PBE gives orthorhombic Pb₂BiNbO₆ (Amm2) (remark: without LO-TO splitting) a maximum zone-center phonon frequency (no LO-TO splitting) of 786 1/cm. PBEsol predicts that rhombohedral CsBrF₆ (R3̄) (-2.25% strain along [0001], no Poisson relaxation) (remark: without LO-TO splitting) has a maximum zone-center phonon frequency (no LO-TO splitting) of 552 1/cm. In the lab, unstrained CsBrF6 (R-3) shows a highest zone-centre phonon of 562 cm⁻¹ (powder, Raman). SevenNet-0 (machine-learned potential) predicts that orthorhombic Mn₃Fe₃Ga₂ (Amm2) (remark: without LO-TO splitting) has a maximum zone-center phonon frequency (no LO-TO splitting) of 255 1/cm. GFN1-xTB (tight binding) predicts that monoclinic ordered Ge₀.₁₂₅Si₀.₈₇₅ (Pm) (+4.5% [010]/[100] shear strain) (remark: without LO-TO splitting) has a maximum zone-center phonon frequency (no LO-TO splitting) of 447 1/cm. optB88-vdW predicts that tetragonal TlInTe₂ (I4/mcm) (remark: without LO-TO splitting) has a maximum zone-center phonon frequency (no LO-TO splitting) of 174 1/cm. PBEsol predicts that cubic Mg₃P (Pm3̄m) (remark: without LO-TO splitting) has a maximum zone-center phonon frequency (no LO-TO splitting) of 301 1/cm. LDA gives rock salt AgCl (Fm3̄m) (-0.5% equibiaxial strain in (001)) (remark: without LO-TO splitting) a maximum zone-center phonon frequency (no LO-TO splitting) of 139 1/cm. In the lab, unstrained AgCl (Fm-3m) shows a highest zone-centre phonon of 119 cm⁻¹ (25 K, far-infrared reflection). SevenNet-0 (machine-learned potential) predicts that LiEuHfWO6 (F-43m) (remark: without LO-TO splitting) has a maximum zone-center phonon frequency (no LO-TO splitting) of 855 1/cm.